First-principles data

When Hf3CN2 (10-10) (space group P-3m1, no. 164) (slab thickness = 11.2 Å) is calculated with DFT-PBEsol, the DOS near EF (about ±0.2 eV) is 0.235 states/eV per atom. When neutral Vac_Na (site 1 of 3) in KNa5S6 (space group Amm2, no. 38) (36-site supercell) is calculated with hybrid DFT (HSE06), the theoretical largest energy gap near the Fermi level is 1.627 eV, the theoretical energy of the lowest unoccupied state relative to the highest occupied state is 0.000 eV, the total magnetization of the cell is 1 μB and the largest on-site spin moment is 0.083 μB. When Bi_Te in Pt2SSe2Te (space group Pm, no. 6) (sublattice concentration 1/4) is calculated with PBE+D3(BJ), the DOS near EF (about ±0.4 eV) is 0.290 states/eV per atom. We ran DFT-PBEsol on the (100) surface of GeSc2SeTe3 (space group Imm2) (11.4 Å film) and found that its γ_surf is 0.3 J m-2. When neutral O_i in NaLiTaNbO6 (space group R3, no. 146) (40-site supercell) is calculated with HSE03, the theoretical largest energy gap near the Fermi level is 4.205 eV and the theoretical energy of the lowest unoccupied state relative to the highest occupied state is 4.205 eV. We ran DFT-PBEsol on hafnium trisulfide (HfS3) (space group P2_1/m, no. 11) and found that its theoretical direct band gap is 1.026 eV. In experiments on HfS3 (monoclinic ZrSe3-type, P21/m), the smallest direct gap is 2.3 eV (nanostructure, UV-vis-NIR absorption). We ran r2SCAN+rVV10 on Si_Ge (next to 4 Sn) in SnGe2 (space group P3m1, no. 156) (sublattice concentration 1/16) and found that its DOS near EF (about ±0.4 eV) is 0.053 states/eV per atom. When S substituting for Sb in In2PSb (space group R3m) (1 in 7) is calculated with DFT-PBEsol, the DOS near EF (about ±0.4 eV) is 0.122 states/eV per atom. We ran DFT-PBE on a (110)-cut slab of Li3Mg2 (around 9 Å in thickness) and found that its unit-cell edge length a is 3.029 Å, its lattice parameter b is 7.573 Å, its average nearest-neighbor distance is 2.917 Å and its out-of-plane distance between the outermost atoms is 7.955 Å. When Ga substituting for Ge in Li2SrGeS4 (space group I-42m) (under +0.8% of biaxial strain in the (001) plane, 1 in 4) is calculated with DFT (LDA), the substitution energy E_sub is 0.7 eV. We ran DFT (r2SCAN) on Hf2ZrTiN4 (space group C2/m) and found that its ΔEf is -1.9 eV per atom. We ran hybrid DFT (HSE06) on C_N (site 2 of 8) in Sn3GeSi2N8 (space group Pm, no. 6) (C doping level: 12.5%) and found that its theoretical energy of the lowest unoccupied state relative to the highest occupied state is 0.000 eV. When the (11-20) surface of Ga2NAs (space group R3m) (5.4 Å film) is calculated with DFT-PBE, the DOS near EF (about ±0.2 eV) is 0.444 states/eV per atom. When CdZrSb2 (space group P3m1, no. 156) is calculated with DFT (LDA), the theoretical energy of the lowest unoccupied state relative to the highest occupied state is 0.000 eV. When NiCu5 (100) (space group C2/m, no. 12) (slab thickness = 4.1 Å) is calculated with DFT (LDA), the DOS near EF (about ±0.2 eV) is 0.429 states/eV per atom. We ran DFT (LDA) on B1 aluminum nitride and found that its V/N is 8 A^3/atom. In the lab, AlN (P63mc) shows a volume of 10.43 Å³/atom (diffraction). When Co2NiCu2 (space group Immm, no. 71) is calculated with EAM (force field), the V/N is 11 A^3/atom. When TiFeCo2 (space group Fm-3m, no. 225) is calculated with MACE-MPA-0 (machine-learned potential), the bulk elastic modulus is 178 GPa. We ran DFT (r2SCAN) on neutral Vac_Zr (site 2 of 2) in HfZr3Si4S4 (space group I4mm, no. 107) (24-atom supercell, referenced to the pure elements) (remark: doubtful) and found that its E_form is 5.0 eV. We ran DFT (r2SCAN) on K2NaSb (space group P6_3mc, no. 186) and found that its ΔEf is -0.5 eV per atom. We ran DFT (LDA) on Li4Mg3Cd (space group R-3m, no. 166) and found that its ΔEf is -0.1 eV per atom. We ran DFT-PBE on the (001) facet of yttrium niobate (YNbO4) (space group P2/c, no. 13) (slab thickness = 8.0 Å) and found that its valence band maximum below the vacuum level is 7.2 eV. When neutral Vac_C in Ge2SiC (space group P3m1, no. 156) (36-site supercell) is calculated with DFT (r2SCAN), the DOS near EF (about ±0.4 eV) is 0.143 states/eV per atom. We ran DFT (LDA) on SnSi2Ge3 (11-20) (space group P3m1, no. 156) (film thickness: 4.1 Å, termination: H) and found that its valence band maximum below the vacuum level is 4.9 eV. When the (101) facet of germanium (Ge) (space group I4/mmm, no. 139) (film thickness: 10.3 Å, termination: H) is calculated with DFT (r2SCAN), the electron affinity (EA) is 3.7 eV. We ran DFT (r2SCAN) on SrCu2Ga (11-20) (space group R-3m, no. 166) (slab thickness = 8.5 Å) and found that its DOS near EF (about ±0.2 eV) is 0.612 states/eV per atom. We ran PET-MAD-S 1.6 (machine-learned potential) on Mo3CP2 (space group R32, no. 155) and found that its bulk elastic modulus is 241 GPa. When Sn3S2Se4 (space group C2/m, no. 12) is calculated with SevenNet-0+D3(BJ) (machine-learned potential), the lowest Γ-point phonon frequency excluding acoustic modes (imaginary reported as negative) is 39.02 1/cm. When In substituting for Ge (site 3 of 6) in Ge6SiC (space group P3m1) (1 in 24) is calculated with DFT-PBEsol, the substitution energy E_sub is 1.0 eV. When BAl2P2As (100) (space group Imm2, no. 44) (slab thickness = 5.5 Å) is calculated with DFT-PBE (remark: doubtful: it includes the strain energy of another functional's geometry), the γ_surf is 0.9 J m-2. We ran PBE+D3(BJ) on neutral Vac_Pt (next to 1 S and 5 Se) in SnPt3SSe7 (space group Pm, no. 6) (24-site supercell) and found that its DOS near EF (about ±0.4 eV) is 0.361 states/eV per atom. When a 2D slab of Bi2SeTe2 is calculated with DFT-PBE, the electron affinity (EA) is 3.8 eV.